Computed values

LiNb2Se4 (lithium niobium selenide) (space group Pmma, no. 51) by r²SCAN+D4 => formation energy -1.18 eV/atom
Cs2SnGe3O9 (space group P63/m), gap: G0W0 by the Bethe-Salpeter equation (on r²SCAN's bands, from G0W0's gap) => theoretical photon energy of the first bright exciton (counted from G0W0's gap) 5.62 eV
Ti-Mo-Re compound TiMoRe2 (space group Fm-3m, no. 225) by PBE => density 14.06 g/cm³, energy above competing phases -58 meV/atom, cohesive energy 7.10 eV/atom, states at Fermi level 0.38 per eV per atom
rutile-type tantalum dioxide by r²SCAN+rVV10 => density 10.12 g/cm³, energy above competing phases 84 meV/atom, cohesive energy 7.53 eV/atom, states at Fermi level 0.37 per eV per atom; vs observed: density 10 g/cm³ (tetragonal, 298 K)
L12 Fe3Ga by r²SCAN, from the Fermi surface => mean plasma frequency 3.73 eV
CaIn2Te (space group I4/mmm) by PBEsol => formation energy -0.60 eV/atom
Rb4Ta3SbO12 (space group R3m, no. 160) by HSE06 => theoretical band gap 4.04 eV
lithium metasilicate (space group Cmc21, no. 36) by HSE06 => net magnetic moment 0.00 μB/atom
rhombohedral perovskite cesium germanium chloride by r²SCAN => formation energy -1.54 eV/atom
Lu2PClF (space group P-3m1, no. 164) by r²SCAN+rVV10 => volume 19.5 Å³/atom
Cs2KLaF6 (cesium potassium lanthanum fluoride) (space group Fm-3m, no. 225) by r²SCAN => density 4.05 g/cm³, energy above competing phases 34 meV/atom, cohesive energy 4.67 eV/atom
ordoñezite (zinc antimonate) by r²SCAN+rVV10 => formation energy -1.67 eV/atom
lithium metagermanate (space group Cmc21, no. 36) by PBE0 => volume 10.6 Å³/atom; vs observed: volume 10.66 Å³/atom (diffraction)
Ra2ZrSe4 (radium zirconium selenide) (space group I4/mmm, no. 139), gap: HSE06, wavelength: 589, thickness: 500 by r²SCAN+rVV10 with independent particles and HSE06's gap, at long wavelengths => long-wave refractive index by independent particles 2.72, long-wave birefringence by independent particles 0.119
iodine monobromide (space group Cmcm, no. 63) by HSE06+D3 => theoretical least direct gap 2.56 eV, density 4.81 g/cm³; vs observed: IBr (orthorhombic, Cmc21): density 4.416 g/cm³ (279 K)
RbMn2AuAs2 (rubidium manganese gold arsenide) (space group I4/mmm, no. 139) by r²SCAN+rVV10 => density 6.08 g/cm³, energy above competing phases 24 meV/atom, cohesive energy 3.44 eV/atom
LaThBe4C4 (lanthanum thorium beryllium carbide) (space group P4/mmm, no. 123) by isotropic Eliashberg theory in PBEsol => superconducting temperature by isotropic Eliashberg theory 3.9 K
Sr-Zr-Pt compound SrZrPt (space group F-43m, no. 216) by r²SCAN, for the best-conducting or the mean polarisation => energy of the lowest plasmon for the best-conducting or the mean polarisation 3.21 eV
antiperovskite Ba3SnO (space group Pm-3m, no. 221) by HSE06 => theoretical band gap 0.00 eV
Y2GeI2 (space group R-3m, no. 166) by r²SCAN+rVV10 => volume 32.4 Å³/atom
Zr2Te3 (zirconium telluride) (space group R3m, no. 160) by r²SCAN+D4 (remark: the magnetic order is undecided) => net magnetic moment 0.32 μB/atom
NbZn2 (space group Fd-3m) by r²SCAN => formation energy -0.23 eV/atom
K2SrZnBi2 (space group R-3m), element: Sr by r²SCAN => lowest frequency by r2SCAN among the optical phonons at the zone's centre and the waves that double the cell 17 cm⁻¹
Sr3Al2Ge2 (strontium aluminum germanide) (space group Immm, no. 71) by r²SCAN => spin polarisation of the current, negative for the minority spin 0.0 %, lowest plasma frequency of any direction 0.72 eV, highest plasma frequency of any direction 2.95 eV, resistivity times mean free path 44.3 10⁻¹⁶ Ω m², resistivity times mean free path, along the best axis 25.3 10⁻¹⁶ Ω m², resistivity times mean free path, along the worst axis 462.2 10⁻¹⁶ Ω m²